Measurements on Pd (Fm-3m) find a volume of 14.75 Å³/atom (diffraction). We ran PET-MAD-S 1.6 (machine-learned potential) on dhcp Pd in P63/mmc and found that its V/N is 14.9 Å3/atom. When Pb3SiC in Ima2 is calculated with PET-OMAD-S (machine-learned potential), the V/N is 22.7 Å3/atom. When Cs4RbCuSb2 in R-3m (+1% uniaxial strain along [1-100]) is calculated with r2SCAN, the V/N is 44.4 Å3/atom. When Cd3PbS2Se2 in R3m is calculated with PBEsol, the V/N is 28.5 Å3/atom. We ran r2SCAN on CsBS2 in Immm and found that its V/N is 26.4 Å3/atom. We ran PET-MAD-S 1.6 (machine-learned potential) on W2O5 in C2/c (-2% biaxial strain in the (001) plane) and found that its V/N is 11.5 Å3/atom. When molybdenum diphosphide in Pa-3 is calculated with PBEsol, the V/N is 17.2 Å3/atom. When AlGa3BN5 in R3m is calculated with PET-OMat-S (machine-learned potential), the V/N is 10.4 Å3/atom. We ran PET-OMAD-S (machine-learned potential) on Zn3Al4Ga in R-3m and found that its V/N is 15.6 Å3/atom. When AuHgS in Cmcm is calculated with optPBE-vdW, the V/N is 26.5 Å3/atom. We ran r2SCAN on PdRu3Ti8 in P4/mmm and found that its V/N is 15.3 Å3/atom. When PbGeAs2 in I-42d is calculated with PET-OMat-S (machine-learned potential) (remark: doubtful: it relaxed to a cell whose proportions differ from the given one's by over 8%), the V/N is 27.9 Å3/atom. Experiment gives C4H12Cl2CoN20 (P4nc) at ambient pressure a volume of 10.23 Å³/atom (153 K, diffraction). We ran HSE06 on C4H12Cl2CoN20 in P4nc (under 8 GPa) and found that its V/N is 8.4 Å3/atom. We ran r2SCAN on Mo2V7 in C2/m (under 4 GPa) and found that its V/N is 13.5 Å3/atom. When Sn2Zn4SeTe5 in P3m1 is calculated with MACE-MPA-0 (machine-learned potential), the V/N is 25.9 Å3/atom. We ran r2SCAN on Zn3Au2Sc2 in C2/m and found that its V/N is 17.6 Å3/atom. When KF (Fm-3m) is measured, the volume is 19.11 Å³/atom (diffraction). We ran LDA on rock-salt potassium fluoride and found that its V/N is 17.0 Å3/atom. When In2Ag2Cu4Ni in C2/m is calculated with HSE06, the V/N is 15.1 Å3/atom. When SnNi6Ca2C in R-3m is calculated with MACE-MPA-0 (machine-learned potential), the V/N is 15.3 Å3/atom. When CO2 (Pa-3) at ambient pressure is measured, the volume is 14.82 Å³/atom (150 K, diffraction). When carbon dioxide in P4_2/mnm (under 1 GPa) is calculated with rev-vdW-DF2, the V/N is 13.0 Å3/atom. We ran HSE06 on BaCa2Sn in Cmcm (+1.6% biaxial strain in the (001) plane) and found that its V/N is 41.3 Å3/atom. We ran r2SCAN on ZnRuTi4 in P4/mmm and found that its V/N is 15.7 Å3/atom. When CoVGe in Pnma is calculated with PBEsol, the V/N is 12.4 Å3/atom. When RhOsLa2Si4 in Amm2 (-2% uniaxial deformation along [100]) is calculated with PBEsol, the V/N is 18.5 Å3/atom. When C6H6 (P21/c) is measured, the volume is 8.51 Å³/atom (296 K, diffraction). When monoclinic benzene (C6H6) is calculated with HSE06+D3, the V/N is 9.5 Å3/atom. We ran PBEsol on Pd2BaSi in P6_3/mmc and found that its V/N is 22.1 Å3/atom. We ran LDA on CoRuMo in P6_3/mmc and found that its V/N is 12.6 Å3/atom. We ran r2SCAN on Mo2MgCaN6 in P1 (+2% isotropic strain within the (010) plane) and found that its V/N is 14.3 Å3/atom. When Al6NiTi in C2 is calculated with MEAM (force field), the V/N is 15.2 Å3/atom. When TiHfCa2O6 in I4/m is calculated with PET-MAD-S 1.6+D3(BJ) (machine-learned potential), the V/N is 11.9 Å3/atom. When PbBa2GeO6 in P4/mmm is calculated with optB86b-vdW, the V/N is 14.4 Å3/atom. When CuAg in P4/mmm is calculated with EAM (force field) (remark: doubtful: it relaxed to a cell whose proportions differ from the given one's by over 8%), the V/N is 14.6 Å3/atom.